formula & symmetry & case & theory & remark & result & measured \\
\hline
YNi4Zn2 (112) surface & I4/mmm & - & r2SCAN meta-GGA & - & adsorption energy of whole NH3 in r2SCAN -1.03 eV & - \\
B2 RbH & - & - & HSE06 hybrid DFT & - & calculated band gap 3.37 eV & RbH (Fm-3m): optical gap = 4.91 eV (at an unstated temperature, by optical transmission) \\
BaTi3O7 & P21/m & - & HSE06 hybrid DFT & - & calculated band gap 4.01 eV & - \\
GaAsO4 & C2221 & - & HSE06 hybrid DFT & - & calculated band gap 5.41 eV & - \\
alpha-B2O3 & - & - & r2SCAN meta-GGA & - & density 2.52 g/cm³; energy above competing phases -1284 meV/atom; cohesive energy 6.72 eV/atom & density = 2.56 g/cm³ (B2O3-I (hexagonal)), cohesive energy = 6.4718 eV per atom (hexagonal, 0 K) \\
Tl3CaHgTa3O14 & R-3m & - & DD-RSH-CAM with spin-orbit coupling & - & calculated excess of the least direct gap over the band gap by DD-RSH-CAM 0.18 eV & - \\
Na3GeTeSe2 & P21/c & - & r2SCAN+rVV10 & - & bulk modulus 25 GPa & - \\
Ba26MgO27 & Fm-3m & - & r2SCAN0 & - & formation energy -2.71 eV per atom & - \\
Fe5Co3 & Im-3m & - & r2SCAN meta-GGA & - & largest atomic moment 2.96 μB; magnetisation 2.43 T; size of the spin polarisation at Fermi level 9 %; lead of parallel spins over the best other order 219 meV per magnetic atom & - \\
CaYGaGeTe2 & R-3m & - & r2SCAN+rVV10 & - & density 5.14 g/cm³; energy above competing phases 110 meV/atom; cohesive energy 4.24 eV/atom; states at Fermi level 0.14 per eV per atom & - \\
Sc2Zr10Ga4C7Br & R-3m & - & DFT (PBEsol) & - & calculated band gap 0.00 eV & - \\
orthorhombic ZnGeN2 & - & element: N & r2SCAN, harmonic & - & root-mean-square displacement of N along one axis at 298 K by r2SCAN 0.064 Å & - \\
Nb6I13F & Cmc21 & - & r2SCAN+rVV10 & - & bulk modulus 16 GPa & - \\
Na2PdPtIn & Imm2 & (100) surface & RPBE & relaxed again to an a axis 6% longer than its try's & adsorption energy of O by RPBE 0.82 eV; adsorption energy of CO by RPBE -1.17 eV; adsorption energy of O less that of CO by RPBE 2.00 eV & - \\
BaBe13 & Fm-3c & - & r2SCAN meta-GGA & - & magnetic moment 0.00 μB per atom & - \\
CaIn2As2 & P63/mmc & - & HSE06 hybrid DFT & - & calculated band gap 0.47 eV & - \\